First-principles data

Formula & Symmetry & Theory & Result & measured \\
\hline
pyrite-type RuTe2 & - & hybrid DFT (HSE06) & theoretical band-gap energy 0.74 eV & band gap 0.39 eV (single crystal, optical absorption) \\
orthorhombic Ni3O4 & Imma & r²SCAN+U & theoretical density 5.83 g/cm3; energy above the lowest-energy combination of other phases 57 meV/atom; total density of states (TDOS) at EF 0.33 per eV per atom & - \\
InIr2O6 & P21/m & DFT (r2SCAN) & heat of formation -1.06 eV atom⁻¹ & - \\
Ti3V2N5 & P63/mmc & DFT-PBEsol & heat of formation -1.63 eV atom⁻¹ & - \\